First-principles data

Calculations on Cu2 In1 Sn1 in #59 with LDA yield a density of states N(E) averaged over approximately E_F ± 0.2 eV of 0.345 states/eV per atom.
With LDA, we obtain for Ta at the Hf position (site 2 of 3) in Hf3 S4 Te2 in #156 (sublattice concentration 1/12) a density of states N(E) averaged over approximately E_F ± 0.4 eV of 0.306 states/eV per atom.
With PBEsol, we obtain for a neutral Sb monovacancy (site 2 of 5) in Al4 As1 Ga2 Sb5 in #156 (36-atom host supercell, chemical potentials taken from the elemental phases) a formation enthalpy of 2.95 eV.
Calculations on As at the C position in H3Sn2PCO3Cl2 in #2 (sublattice concentration 1/4) with SCAN+rVV10 yield a calculated largest energy gap near the Fermi level of 1.581 eV and a calculated energy gap between occupied and unoccupied states of 0.773 eV.
Calculations on Zr substituting for Ti (8-fold site) in Ti5Si3O in P63/mcm (5% Zr) with PBEsol yield a density of states N(E) averaged over approximately E_F ± 0.4 eV of 0.547 states/eV per atom.
With HSEsol, we obtain for Bi at the Se position in As2 Se1 Si1 Y4 in #119 (sublattice concentration 1/8) a density of states N(E) averaged over approximately E_F ± 0.4 eV of 0.177 states/eV per atom.
With PBEsol, we obtain for U2SiGeO7N in P1 (far pair) a lattice parameter a of 6.476 angstrom, a unit-cell parameter b of 6.520 angstrom, a c of 7.082 angstrom and a shortest N–N distance of 3.909 angstrom.
Calculations on Mg at the Ga position (next to 3 As and 1 P) in Al1 As2 Ga2 P1 in #5 (sublattice concentration 1/12) with LDA yield a calculated largest energy gap near the Fermi level of 1.160 eV and a calculated energy gap between occupied and unoccupied states of 0.000 eV.
Calculations on rock-salt GaP in Fm-3m with BEEF-vdW yield a mean atomic volume of 17.3 Å^3/atom. In experiments on GaP (F-43m), the volume is 20.24 Å³/atom (diffraction).
With r2SCAN, we obtain for Gd1 O2 in #12 a mean atomic volume of 13.5 Å^3/atom.
With LDA, we obtain for a (100) surface slab of Hf2 In5 (roughly 10 Å in thickness, outermost In sites occupied by Tl) an electron work function of 4.04 eV.
With HSE06, we obtain for a neutral Au monovacancy in Au1 Ba1 Cu1 in #187 (24-atom host supercell, chemical potentials taken from the elemental phases) (remark: doubtful: it includes the strain energy of another functional's geometry) a formation enthalpy of 1.53 eV.